{"compound": "Ta2HfSi3C6", "space_group": "P3m1", "method": "DFT-PBE", "volume [Å³ per atom]": 12.7}
{"compound": "AuLiSb", "space_group": "P4/nmm", "method": "DFT-r2SCAN", "volume [Å³ per atom]": 22.5}
{"compound": "SnSc2PbO6", "space_group": "R32", "method": "MACE-MPA-0 (machine-learned potential)", "volume [Å³ per atom]": 13.5}
{"compound": "CuLiSi", "space_group": "P-62m", "method": "SevenNet-0 (machine-learned potential)", "volume [Å³ per atom]": 13.8}
{"compound": "Cd3MgSe3Te", "space_group": "P3m1", "method": "DFT-PBEsol", "volume [Å³ per atom]": 29.3}
{"compound": "TiMoSe2Te2", "space_group": "Pm", "system": "at 1 GPa", "method": "DFT (LDA)", "volume [Å³ per atom]": 22.2}
{"compound": "ordered Ga0.25Al0.75N", "space_group": "P-43m", "method": "DFT-PBE", "volume [Å³ per atom]": 10.9}
{"compound": "Ni9Fe2Mn", "space_group": "P4/mmm", "system": "-1.5% biaxial strain in the (110) plane", "method": "MEAM (force field)", "volume [Å³ per atom]": 11.1}
{"compound": "ordered RbO3I0.5Br0.5", "space_group": "R3m", "method": "DFT (LDA)", "volume [Å³ per atom]": 16.6}
{"compound": "Cu2SbI", "space_group": "P3m1", "method": "PBE+D4", "volume [Å³ per atom]": 25.6}
{"compound": "BaHfCr2O7", "space_group": "Imma", "method": "PET-OMat-S (machine-learned potential)", "volume [Å³ per atom]": 12.5}
{"compound": "ordered GeS0.5Se0.5", "space_group": "Pm", "method": "DFT (LDA)", "volume [Å³ per atom]": 20.5}
{"compound": "Pd2Co3", "space_group": "R-3m", "system": "+0.8% biaxial strain in the (001) plane", "method": "PET-OMat-S (machine-learned potential)", "volume [Å³ per atom]": 13.0}
{"compound": "ordered WS0.25Se1.75", "space_group": "P3m1", "system": "-1.2% biaxial strain in the (0001) plane", "method": "PBE+D3(BJ)", "volume [Å³ per atom]": 19.2}
{"compound": "tellurium-I", "system": "+2% biaxial strain in the (0001) plane", "method": "r2SCAN+D3(BJ)", "volume [Å³ per atom]": 35.1, "experiment": "unstrained Te (P3121): volume = 33.94 Å³/atom (diffraction)"}
{"compound": "Hf3CN2", "space_group": "C2/m", "system": "C2/m order with 39% unlike pairs", "method": "DFT-PBE", "volume [Å³ per atom]": 12.0}
{"compound": "AlInSe3", "space_group": "R-3c", "method": "DFT-PBE", "volume [Å³ per atom]": 23.6}
{"compound": "HfZrVTe6", "space_group": "P3m1", "method": "PBE+D3(BJ)", "volume [Å³ per atom]": 26.6}
{"compound": "L12-ordered Pt3Ni", "method": "MACE-MPA-0 (machine-learned potential)", "volume [Å³ per atom]": 14.6}
{"compound": "AlGa2As2Sb", "space_group": "Imm2", "method": "DFT-r2SCAN", "volume [Å³ per atom]": 24.8}
{"compound": "TaTiGeSi3", "space_group": "C2", "system": "at 1.5 GPa", "method": "PET-OMat-S (machine-learned potential)", "volume [Å³ per atom]": 14.8}
{"compound": "LiZrPt2", "space_group": "Fm-3m", "method": "DFT-PBEsol", "volume [Å³ per atom]": 16.0}
{"compound": "Al2CuAg", "space_group": "Cm", "system": "+1.6% uniaxial strain along [001]", "method": "vdW-DF", "volume [Å³ per atom]": 16.4}
{"compound": "GeSi15", "space_group": "Amm2", "system": "+0.5% biaxial strain in the (010) plane", "method": "CHGNet 0.3.0 (machine-learned potential)", "volume [Å³ per atom]": 20.8}